* NbSiC2 in P3m1, #156: LDA density of states within about 0.4 eV of the Fermi level 0.278 states/eV per atom
* Cu3PTe4 in I-42m, #121, Hg on the Cu site (site 1 of 2), 1 in 12: r2SCAN density of states within about 0.4 eV of the Fermi level 0.262 states/eV per atom
* (0001) C40 VSi2 surface, 8.4 Å film: BLYP density of states within about 0.2 eV of the Fermi level 0.624 states/eV per atom, spin polarisation near the Fermi level -9.64 %, largest spin moment on one atom 1.127 μB
* bcc Pb: PBEsol volume 30.0 Å³ per atom; vs measured: Pb (Fm-3m): volume 30.32 Å³/atom (diffraction)
* (100) β-Ga2O3 surface, 11.9 Å film: HSE06@PBE electron affinity 4.42 eV; vs measured: electron affinity 4 eV (single crystal, (100) face, photoemission spectroscopy)
* Cu2AlGaS4 in I-4: MACE-MPA-0 (machine-learned potential) formation energy -0.71 eV per atom
* stishovite (SiO2), (100) surface plane, 6.3 Å film: LAK electron affinity 3.82 eV; vs measured: SiO2 (amorphous): electron affinity 0.9 eV (300 K, approximate)
* (11-20) BiSb surface in R3m, #160, 13.3 Å film: PET-OMAD-S (machine-learned potential) surface energy 0.41 J/m²
* Hf4Se3STe4, 2D sheet: PBE work function 4.70 eV
* MgInAl2Si2 in Pmn2_1, #31: LDA volume 18.3 Å³ per atom
* Ag5PS4Cl2 in Amm2, #38, As on the S site (4-fold site), 1 in 12: PBEsol lattice constant a 7.389 Å, lattice constant b 11.00 Å, lattice constant c 6.104 Å, mean distance from the doped site to its nearest neighbour 2.254 Å, change in volume per atom 0.735 %
* InGaTe2 in P-6m2, #187, neutral Ga-site vacancy, 32-atom cell: LDA (remark: doubtful) net spin moment of the cell 0.000 μB, largest spin moment on one atom 0.000 μB
* CaAg, (001) film, about 14 Å thick: PBEsol+D3(BJ) density of states within about 0.2 eV of the Fermi level 0.623 states/eV per atom
* HgTe, (110)-oriented slab, about 12 Å thick, with S for the outermost Te: LDA electron affinity 5.36 eV
* Sc4InN5 in R-3m, #166, O on the N site (site 3 of 3), 20% O: PBE lattice constant a 3.219 Å, lattice constant c 39.24 Å, mean distance from the doped site to its 6 nearest neighbours 2.297 Å, change in volume per atom -0.510 %
* Nb2MoWSe8, sheet: rSCAN (remark: doubtful: it includes the strain energy of another functional's geometry) formation energy -0.82 eV per atom
* Sn2PtS3Se3 in Cm, #8, 2D sheet, 2 layers: PBE (remark: doubtful) electron effective mass 1.98 electron masses
* (110) ZnSe surface, 10.1 Å film: HSE06 calculated band gap 2.76 eV; vs measured: ZnSe (F-43m): band gap 2.7 eV (p-type)
* (101) CuO surface in P4_2/mmc, #131, 5.0 Å film: PBEsol density of states within about 0.2 eV of the Fermi level 0.641 states/eV per atom
* BiSbTe3 in R3m, sheet, 1 layer: r2SCAN+D3(BJ) formation energy -0.13 eV per atom
* (001) FeSi-type OsSi surface, 7.1 Å film: r2SCAN work function 4.91 eV
* SnSiO4 in Cmmm, neutral O vacancy (4-fold site), 24-atom cell: r2SCAN mean outward shift of the defect site's first shell of neighbours -0.207 Å, largest shift of a host atom 0.810 Å
* W2Co2BP in Pmn2_1, #31: MACE-MPA-0 (machine-learned potential) volume 11.1 Å³ per atom
* Ga3Al2Sb5 in R3m: PBEsol lattice constant a 4.342 Å, lattice constant c 53.06 Å, density 5.013 g/cm³, mean distance to the nearest neighbour 2.652 Å, shortest distance between two atoms 2.645 Å